First-principles data

TPSS predicts that the (1 1 0) face of ZnO (zinc(II) oxide) (F4̄3m) (thickness t = 8.0 Å) has a conduction band minimum below the vacuum level of 4.5 eV. Measurements on ZnO (P63mc) find an electron affinity of 4.17 eV (conduction band minimum relative to vacuum). PBE+D3 gives the beta-gallia(1 0 0) surface (thickness t = 6.0 Å) a conduction band minimum below the vacuum level of 4.8 eV. Experiment gives it an electron affinity of 4 eV (single crystal, (100) face, photoemission spectroscopy). DFT (PBE) predicts that the K1 Na1 Se1(1 0 0) surface (Pnma) (thickness t = 8.1 Å) has a conduction band minimum below the vacuum level of 1.8 eV. HSE06@PBE predicts that the (0 1 0) face of SiO₂ (silicon dioxide) (Cc) (thickness t = 4.4 Å) has a conduction band minimum below the vacuum level of 2.4 eV. Experiment gives SiO2 (amorphous) an electron affinity of 0.9 eV (298 K). hybrid DFT (HSE06) gives the Ge1 Se1 Sn4 Te4(112̄0) surface (R3m) (thickness t = 8.8 Å) a conduction band minimum below the vacuum level of 3.9 eV. DFT (PBEsol) predicts that the (010) surface of AlGa3N4 (Cm) (4.7 Å film) has a conduction band minimum below the vacuum level of 4.1 eV. DFT (PBE) gives the (0 1 0) face of HfZrO₄ (HZO) (P2₁/m) (thickness t = 7.2 Å) a conduction band minimum below the vacuum level of 2.3 eV. HSE06@PBE gives a (101̄0) slab of ZnS (zinc(II) sulfide) (about 10 Å thick, with tellurium in place of the outermost sulfur) a conduction band minimum below the vacuum level of 3.3 eV. TPSS predicts that the (100) surface of BAl2As2Sb (Imm2) (7.8 Å film) has a conduction band minimum below the vacuum level of 4.5 eV. DFT (PBE) predicts that the Ag1 As1 I1 In1(112̄0) surface (R3m) (thickness t = 8.6 Å) has a conduction band minimum below the vacuum level of 3.9 eV. DFT (LDA) gives the (010) surface of CsInTe3 (P21/c) (6.6 Å film) a conduction band minimum below the vacuum level of 3.1 eV. HSE03 predicts that an atomically thin sheet of Ga1 In5 Se6 (remark: doubtful) has a conduction band minimum below the vacuum level of 4.3 eV.